DFT results

Ga4InSb5 in R3m, no. 160 (pressurized to 3 GPa) was studied in DFT (r2SCAN), where its V/N equals 29 Å³/atom.

Zr5Sc in P-62m, no. 189 was studied in DFT (r2SCAN), where its V/N equals 24 Å³/atom.

Ga2Ag2PtPd3 in I4mm, no. 107 was studied in DFT (PBEsol), where its V/N equals 15 Å³/atom.

Within r²SCAN+D4, Au2AlBSe4 in I-4 is found to have a V/N of 21 Å³/atom.

MoZrC2 in R3m, no. 160 was studied in DFT (r2SCAN), where its V/N equals 14 Å³/atom.

Au2AsPO8 in C2, no. 5 (+3.6% [010] uniaxial strain) was studied in DFT (r2SCAN), where its V/N equals 15 Å³/atom.

Within r²SCAN+D3(BJ), Se in P3221, no. 154 is found to have a V/N of 28 Å³/atom. Experiment gives Se (P21/c) a volume of 29.25 Å³/atom (150 K, diffraction).

Within MACE-MPA-0 (machine-learned potential), Al2ZrHf3 in P-3m1, no. 164 is found to have a V/N of 20 Å³/atom.

Ta2Si in I4/mcm, no. 140 (+2.4% [100] uniaxial strain) was studied in hybrid DFT (HSE06), where its V/N equals 16 Å³/atom.

Cu2NbTi in P4/mmm, no. 123 was studied in r²SCAN+D3(BJ), where its V/N equals 14 Å³/atom.

CdSrO2 in Pnma, no. 62 was studied in DFT (PBEsol), where its V/N equals 15 Å³/atom.

Within r²SCAN+SOC, Zr4PdPtSi4 in C2/m is found to have a V/N of 17 Å³/atom.

Within PET-MAD-S 1.6 (machine-learned potential), Pt2IBr3 in P1, no. 1 is found to have a V/N of 30 Å³/atom.

Ru9MoTi2 in P-3m1, no. 164 was studied in DFT (PBEsol), where its V/N equals 14 Å³/atom.

Within r²SCAN+D3(BJ), Ca2ICl3 in Cm, no. 8 is found to have a V/N of 32 Å³/atom.

Within DFT (r2SCAN), Fe7Mn in Fm-3m, no. 225 is found to have a V/N of 12 Å³/atom.

Within DFT (PBEsol), GaCd2CuSe4 in I-4, no. 82 (-1.2% (110) biaxial strain) is found to have a V/N of 24 Å³/atom.

Rb5CsCl2Br4 in C2/m, no. 12 was studied in r²SCAN+D3(BJ), where its V/N equals 40 Å³/atom.

Within r²SCAN+rVV10, SrGeF in R-3m, no. 166 is found to have a V/N of 21 Å³/atom.

Ge2C3 in C2/m, no. 12 was studied in HSE12, where its V/N equals 11 Å³/atom.

Within rVV10, Ga2Mn2S5 in P-3m1, no. 164 (remark: not the ground state) is found to have a V/N of 20 Å³/atom.

Within hybrid DFT (HSE06), Al2Ni3CuTi2 in P-4m2, no. 115 is found to have a V/N of 13 Å³/atom.

Al5PtTaTi in P4/mmm, no. 123 was studied in DFT (PBEsol), where its V/N equals 15 Å³/atom.

Within DFT (PBEsol), SnBaF6 in R-3m, no. 166 (+1% [11-20] uniaxial strain) is found to have a V/N of 15 Å³/atom.